{"compound": "ordered Ga0.75Al0.25P0.25As0.75", "space_group": "Pmm2, orthorhombic", "system": "biaxial ε∥ = -3%, (001) plane", "method": "hybrid DFT (HSE06)", "theoretical band gap [eV]": 1.67}
{"compound": "CaYCuZn", "space_group": "F-43m", "method": "hybrid DFT (HSE06)", "density of states within about 0.2 eV of the Fermi level [states/eV per atom]": 0.543, "mean Fermi velocity [10⁵ m/s]": 5.714, "shear modulus (Hill average) [GPa]": 27.12, "Young's modulus (Hill average) [GPa]": 68.71, "elastic constant C11 [GPa]": 78.30, "elastic constant C12 [GPa]": 34.46}
{"compound": "beta-Co2As2O7", "space_group": "C2/m, monoclinic", "system": "15 GPa", "method": "DFT (r2SCAN)", "remark": "doubtful: the cells may be in different spin or electronic states, so their differences needn't come from the stated change", "lowest optical phonon at the zone centre (negative if imaginary) [cm⁻¹]": -149.1}
{"compound": "TaVSn", "space_group": "Imma, orthorhombic", "method": "DFT (LDA)", "density of states within about 0.2 eV of the Fermi level [states/eV per atom]": 0.809}
{"compound": "RuAl2", "space_group": "Fddd", "method": "rev-vdW-DF2", "volume [Å³/atom]": 14.0}
{"compound": "In2AlAs3", "space_group": "P6_3mc, hexagonal", "method": "evGW0@r²SCAN", "theoretical smallest direct gap [eV]": 1.108}
{"compound": "CsKLi2ZrSe4", "space_group": "P2, monoclinic", "method": "DFT (PBEsol)", "lowest optical phonon at the zone centre (negative if imaginary) [cm⁻¹]": 23.40, "mean electronic relative permittivity": 4.244, "long-wavelength refractive index (mean over directions)": 2.060}
{"compound": "ordered K1.5Na0.5Mo0.5W0.5O4", "space_group": "P3m1, trigonal", "system": "uniaxial strain ∥ [11-20]: -0.5%", "method": "hybrid DFT (HSE06)", "remark": "without LO-TO splitting", "highest zone-center phonon frequency [cm-1]": 979}
{"compound": "HfV2TaC4", "space_group": "Pmm2", "system": "on the lattice of TiV2TaC4", "method": "hybrid DFT (HSE06)", "theoretical band gap [eV]": 0.00}
{"compound": "baddeleyite (ZrO2)", "system": "uniaxial strain ∥ [010]: -1.2%", "method": "DFT (PBEsol)", "remark": "without LO-TO splitting", "highest zone-center phonon frequency [cm-1]": 746, "measured": "unstrained ZrO2 (monoclinic, P21/c): highest zone-centre phonon = 757 cm⁻¹ (highest Raman-active mode, Raman spectroscopy)"}
{"compound": "NbTa2", "space_group": "Fd-3m, cubic", "method": "DFT (LDA)", "density of states within about 0.2 eV of the Fermi level [states/eV per atom]": 1.154}
{"compound": "Cs2NaInBr4", "space_group": "P2/m, monoclinic", "method": "rev-vdW-DF2", "hole mass (harmonic mean over directions) [m_e]": 1.116}
{"compound": "HfNbV2C4", "space_group": "P2/m, monoclinic", "method": "PET-OMat-S (machine-learned potential)", "volume [Å³/atom]": 10.5}
{"compound": "Li6S2Se", "space_group": "I4/mmm", "system": "+1.5% biaxial strain in the (001) plane", "method": "PET-OMAD-S+D3(BJ) (machine-learned potential)", "energy relative to the unstrained cell [meV/atom]": 1.922, "mean in-plane stress, positive in tension [GPa]": 1.339}
{"compound": "ordered Sr0.5Ca0.5Mg2AlSn", "space_group": "Amm2, orthorhombic", "method": "DFT (r2SCAN)", "formation energy [eV/atom]": -0.34}
{"compound": "MgHg5S2Te4", "space_group": "P3m1", "method": "DFT (r2SCAN)", "density [g/cm³]": 6.948, "mean distance to the nearest neighbour [Å]": 2.709, "lattice constant a [Å]": 4.488, "lattice constant c [Å]": 21.95, "mean distance from the Mg site to its 4 nearest neighbours [Å]": 2.772}
{"compound": "Cr2N", "space_group": "P6_3/mmc, hexagonal", "method": "PBEsol+DMFT", "largest lasting moment of a d shell in the paramagnet [μB]": 0.317, "largest instantaneous moment of a d shell [μB]": 1.961, "mass enhancement of the quasiparticles": 1.398}
{"compound": "CaHfF6", "space_group": "C2/m", "method": "hybrid DFT (HSE06)", "volume [Å³/atom]": 19.4}
{"compound": "Ca2PF", "space_group": "Pmmn, orthorhombic", "method": "DFT (PBEsol)", "formation energy [eV/atom]": -2.19}
{"compound": "ordered PtBr0.5Cl2.5I", "space_group": "Cm, monoclinic", "method": "PET-OMAD-S+D3(BJ) (machine-learned potential)", "bulk modulus [GPa]": 36}
{"compound": "BaPtTe", "space_group": "P-6m2, hexagonal", "method": "DFT (r2SCAN)", "density of states within about 0.2 eV of the Fermi level [states/eV per atom]": 0.103}
{"compound": "ordered SnS0.2Se0.6Te0.2", "space_group": "R3m, rhombohedral", "method": "SG4", "remark": "without LO-TO splitting", "highest zone-center phonon frequency [cm-1]": 201}
{"compound": "BaCa2ZnO4", "space_group": "Cmmm", "method": "DFT (LDA)", "highest zone-centre vibration of the computed cell [cm⁻¹]": 498.8}
{"compound": "1T-PdSe2", "system": "20 GPa", "method": "DFT (r2SCAN)", "remark": "without LO-TO splitting", "highest zone-center phonon frequency [cm-1]": 261, "measured": "PdSe2 (orthorhombic puckered pentagonal layered, Pbca) at ambient pressure: highest zone-centre phonon = 271.5 cm⁻¹ (300 K, Raman)"}